Formula; Symmetry; measured; Functional; Remark; Result
monoclinic Ca3AgC4O12; C2; -; DFT (r2SCAN); "has imaginary modes; may be too low, without LO-TO splitting"; high-frequency edge of the phonon DOS 1554 cm^-1
MgFe2O4; Cmcm; -; r2SCAN+U; -; "high-frequency edge of the phonon DOS 687 cm^-1; centroid of the phonon DOS 354 cm^-1; Debye temperature from the first moment of the phonon density of states 679 K; widest gap in the phonon density of states 0 cm^-1; vibrational zero-point energy 65.8 meV per atom; specific heat capacity at constant volume c_V (T = 298 K) 0.676 kJ/(kg K)"
orthorhombic Al2Rb2Si3O10; Fdd2; -; DFT (r2SCAN); -; "high-frequency edge of the phonon DOS 1135 cm^-1; zone-center wavenumber ν_LO of the highest longitudinal mode 1135 cm^-1; centroid of the phonon DOS 471 cm^-1; Debye temperature from the first moment of the phonon density of states 904 K; widest gap in the phonon density of states 163 cm^-1; vibrational zero-point energy 87.7 meV per atom"
tetragonal InMg2AgTe4; I-42m; -; r2SCAN+rVV10; -; "high-frequency edge of the phonon DOS 281 cm^-1; zone-center wavenumber ν_LO of the highest longitudinal mode 281 cm^-1; centroid of the phonon DOS 131 cm^-1; Debye temperature from the first moment of the phonon density of states 252 K; widest gap in the phonon density of states 56 cm^-1; vibrational zero-point energy 24.5 meV per atom"
tetragonal Sn2CdBeAs4; I-42m; -; r2SCAN+rVV10; -; "high-frequency edge of the phonon DOS 508 cm^-1; zone-center wavenumber ν_LO of the highest longitudinal mode 498 cm^-1; centroid of the phonon DOS 191 cm^-1; Debye temperature from the first moment of the phonon density of states 365 K; widest gap in the phonon density of states 202 cm^-1; vibrational zero-point energy 35.4 meV per atom"
tetragonal GaSbO4 (gallium antimonate); I41md; -; DFT (r2SCAN); -; "high-frequency edge of the phonon DOS 800 cm^-1; centroid of the phonon DOS 408 cm^-1; Debye temperature from the first moment of the phonon density of states 782 K; widest gap in the phonon density of states 27 cm^-1; vibrational zero-point energy 75.8 meV per atom; specific heat capacity at constant volume c_V (T = 298 K) 0.420 kJ/(kg K)"
monoclinic InLaCa2Se4; P2/m; -; r2SCAN+rVV10; may be too low, without LO-TO splitting; high-frequency edge of the phonon DOS 243 cm^-1
Fe2BP3O12; P63/m; -; r2SCAN+U; -; "high-frequency edge of the phonon DOS 1456 cm^-1; zone-center wavenumber ν_LO of the highest longitudinal mode 1456 cm^-1; centroid of the phonon DOS 541 cm^-1; Debye temperature from the first moment of the phonon density of states 1037 K; widest gap in the phonon density of states 209 cm^-1; vibrational zero-point energy 100.6 meV per atom"
hexagonal VAlY3S7; P63; -; DFT (r2SCAN); -; "high-frequency edge of the phonon DOS 496 cm^-1; zone-center wavenumber ν_LO of the highest longitudinal mode 495 cm^-1; centroid of the phonon DOS 224 cm^-1; Debye temperature from the first moment of the phonon density of states 431 K; widest gap in the phonon density of states 69 cm^-1; vibrational zero-point energy 41.7 meV per atom"
9R-barium manganite; R-3m; BaMnO3 (15R hexagonal perovskite, R-3m): Debye temperature = 358 K (ceramic, calorimetric, relaxation calorimetry); r2SCAN+U; -; "high-frequency edge of the phonon DOS 726 cm^-1; zone-center wavenumber ν_LO of the highest longitudinal mode 717 cm^-1; centroid of the phonon DOS 337 cm^-1; Debye temperature from the first moment of the phonon density of states 647 K; widest gap in the phonon density of states 0 cm^-1; vibrational zero-point energy 62.8 meV per atom"
HfZrO4; Cmmm; -; DFT (r2SCAN); -; "high-frequency edge of the phonon DOS 789 cm^-1; centroid of the phonon DOS 350 cm^-1; Debye temperature from the first moment of the phonon density of states 672 K; vibrational zero-point energy 65.2 meV per atom; specific heat capacity at constant volume c_V (T = 298 K) 0.346 kJ/(kg K)"
vacancy-ordered double perovskite cesium hexabromoplatinate; -; -; r2SCAN+rVV10; -; "high-frequency edge of the phonon DOS 233 cm^-1; zone-center wavenumber ν_LO of the highest longitudinal mode 233 cm^-1; centroid of the phonon DOS 105 cm^-1; Debye temperature from the first moment of the phonon density of states 202 K; widest gap in the phonon density of states 59 cm^-1; vibrational zero-point energy 19.6 meV per atom"
hexagonal GaTi3C2; P63/mmc; -; DFT (r2SCAN); -; "high-frequency edge of the phonon DOS 706 cm^-1; centroid of the phonon DOS 371 cm^-1; Debye temperature from the first moment of the phonon density of states 712 K; widest gap in the phonon density of states 143 cm^-1; vibrational zero-point energy 69.0 meV per atom; specific heat capacity at constant volume c_V (T = 298 K) 0.474 kJ/(kg K)"
hexagonal Mo3CsSe3; P63/m; -; r2SCAN+rVV10; may be too low, without LO-TO splitting; high-frequency edge of the phonon DOS 317 cm^-1
orthorhombic ZnMgF4; Pnc2; -; DFT (r2SCAN); -; "high-frequency edge of the phonon DOS 580 cm^-1; zone-center wavenumber ν_LO of the highest longitudinal mode 580 cm^-1; centroid of the phonon DOS 292 cm^-1; Debye temperature from the first moment of the phonon density of states 560 K; widest gap in the phonon density of states 0 cm^-1; vibrational zero-point energy 54.3 meV per atom"
trigonal AlBaGeH; P3m1; -; DFT (r2SCAN); -; "high-frequency edge of the phonon DOS 1390 cm^-1; zone-center wavenumber ν_LO of the highest longitudinal mode 1380 cm^-1; centroid of the phonon DOS 381 cm^-1; Debye temperature from the first moment of the phonon density of states 730 K; widest gap in the phonon density of states 514 cm^-1; vibrational zero-point energy 70.8 meV per atom"